{"compound": "hexagonal Cu2GaBi", "space_group": "P-6m2, no. 187", "method": "SevenNet-l3i5 (machine-learned potential)", "shear modulus (Hill average) [GPa]": 11.14, "Young's modulus (Hill average) [GPa]": 31.87, "elastic constant C11 [GPa]": 85.15, "elastic constant C12 [GPa]": 77.70, "elastic constant C13 [GPa]": 63.83, "elastic constant C33 [GPa]": 110.5}
{"compound": "NiAgCu2", "space_group": "I-4m2", "method": "PET-OMat-S (machine-learned potential)", "shear modulus (Hill average) [GPa]": 43.59, "Young's modulus (Hill average) [GPa]": 118.6, "elastic constant C11 [GPa]": 169.4, "elastic constant C12 [GPa]": 128.5, "elastic constant C13 [GPa]": 125.9, "elastic constant C33 [GPa]": 174.7}
{"compound": "monoclinic InGaAlAsSb2", "space_group": "Cm, no. 8", "method": "MACE-MPA-0 (machine-learned potential)", "shear modulus (Hill average) [GPa]": 24.47, "Young's modulus (Hill average) [GPa]": 63.12, "highest zone-centre vibration of the computed cell [cm⁻¹]": 314.5, "energy of mixing from Ga2AlAsSb2 and In2AlAsSb2 in the Cm structure [meV/atom]": -5.300, "Poisson's ratio (Hill average)": 0.290, "Vickers hardness (empirical estimate) [GPa]": 3.695}
{"compound": "Sr2F3Cl", "space_group": "R3m", "method": "DFT (PBE)", "shear modulus (Hill average) [GPa]": 16.88, "Young's modulus (Hill average) [GPa]": 44.13, "elastic constant C11 [GPa]": 75.69, "elastic constant C12 [GPa]": 28.02, "elastic constant C13 [GPa]": 22.67}
{"compound": "cubic Ba3SrSn4O12", "space_group": "Im-3m, no. 229", "method": "rigid-ion Morse (force field)", "shear modulus (Hill average) [GPa]": 91.47, "Young's modulus (Hill average) [GPa]": 229.1, "highest zone-centre vibration of the computed cell [cm⁻¹]": 758.8, "energy of mixing from BaSnO3 and SrSnO3 in the Pm-3m structure [meV/atom]": 0.753, "Poisson's ratio (Hill average)": 0.252, "longitudinal speed of sound in a polycrystal [km/s]": 6.294}
{"compound": "tetragonal SnPb2GeSe4", "space_group": "P4/mmm, no. 123", "method": "DFT (LDA)", "shear modulus (Hill average) [GPa]": 35.55, "Young's modulus (Hill average) [GPa]": 89.13, "highest zone-centre vibration of the computed cell [cm⁻¹]": 123.5, "Poisson's ratio (Hill average)": 0.254, "longitudinal speed of sound in a polycrystal [km/s]": 3.803, "transverse speed of sound in a polycrystal [km/s]": 2.185}
{"compound": "TaMo3N4", "space_group": "P-3m1", "method": "PET-OMAD-S (machine-learned potential)", "shear modulus (Hill average) [GPa]": 199.6, "Young's modulus (Hill average) [GPa]": 500.7, "elastic constant C11 [GPa]": 549.9, "elastic constant C12 [GPa]": 208.0, "elastic constant C13 [GPa]": 214.5, "elastic constant C33 [GPa]": 698.2}
{"compound": "zincblende InP", "space_group": "F-43m, no. 216", "method": "GFN1-xTB (tight binding)", "shear modulus (Hill average) [GPa]": 25.69, "Young's modulus (Hill average) [GPa]": 68.45, "elastic constant C11 [GPa]": 91.18, "elastic constant C12 [GPa]": 56.53, "elastic constant C44 [GPa]": 33.45, "Poisson's ratio (Hill average)": 0.332, "measured": "shear modulus = 34.3 GPa (isotropic average of measured elastic constants), Young's modulus = 95 GPa (polycrystal), C11 = 102.2 GPa (zinc-blende, single crystal, 298 K, average of three measurements, ultrasound velocity), C12 = 57.6 GPa (cubic ZnS structure), C44 = 44.2 GPa (zinc blende, 300 K), Poisson's ratio = 0.37 (zincblende, single crystal, 300 K, stress and strain within (111) plane, derived from measured elastic constants, ultrasound velocity)"}